Calculated properties

Formula & Symmetry & Case & Theory & Remark & Theoretical bandgap energy [eV] & experimental value \\
\hline
BaSi$_{2}$O$_{5}$ & Pnma, #62 & - & DFT-PBE & - & 4.81 & - \\
CsInTe$_{2}$ & C2/c, #15 & - & r²SCANh & - & 2.41 & CsInTe2 (I4/mcm): band gap = 2.16 eV \\
zircon ErVO$_{4}$ & - & - & r²SCAN+D3 & 4f levels left out & 3.34 & - \\
monoclinic MoO2 & P21/c & - & B3LYP & - & 0.64 & - \\
EuMg$_{2}$Sb$_{2}$ & P$\bar{3}$m1, #164 & r2SCAN+rVV10 optimized structure & r²SCANh & - & 0.97 & - \\
ErFeO3 & Pnma & - & B3LYP & 4f levels left out & 3.55 & ErFeO3 (Pnma): band gap = 2.1 eV (nanostructure) \\
CsCdInTe$_{3}$ & C2/c, #15 & r2SCAN+rVV10 optimized structure & PBE0 & - & 2.75 & band gap = 1.78 eV (monoclinic) \\
SrGa$_{2}$S$_{4}$ & Fddd, #70 & r2SCAN-optimized structure & G0W0 from r²SCAN, plus r²SCAN's shift by spin-orbit coupling & - & 4.65 & band gap = 4.4 eV (orthorhombic) \\
Tl$_{2}$Hg$_{3}$Te$_{4}$ & C2/c, #15 & r2SCAN+rVV10 optimized structure & DFT-HSE06 & - & 1.31 & optical gap = 0.9 eV (at an unstated temperature) \\
Ba$_{3}$Ta$_{2}$Se$_{9}$ & P2$_{1}$/c, #14 & r2SCAN+rVV10 optimized structure & r²SCAN with spin-orbit coupling & - & 1.49 & band gap = 1.6 eV (monoclinic Ba3TM2Se9 type, powder, 298 K, UV-vis diffuse reflectance) \\
Na$_{2}$ZnSn$_{2}$S$_{6}$ & Fdd2, #43 & r2SCAN+rVV10 optimized structure & DFT-HSE06 & - & 2.84 & band gap = 2.71 eV (orthorhombic) \\
Ba2B6O9(OH)4 & P21 & on the r2SCAN structure & B3LYP & - & 7.55 & - \\
monoclinic Cu$_{2}$GeS$_{3}$ & Cc, #9 & - & revPBE+D3 & - & 0.25 & band gap = 1.65 eV (powder, 295 K, quantum-efficiency edge) \\
MnAl$_{2}$O$_{4}$ spinel & Fd$\bar{3}$m, #227 & - & DFT-HSE06 & - & 4.61 & - \\
VOCl & Pmmn, #59 & r2SCAN+U+rVV10 relaxed structure & r²SCAN+DMFT at 600 K, paramagnetic & - & 1.40 & band gap = 2.1 eV \\
cubic Rb$_{2}$TeI$_{6}$ & - & - & rVV10 & - & 0.89 & Rb2TeI6 (P4/mnc): optical gap = 1.46 eV (300 K, diffuse reflectance) \\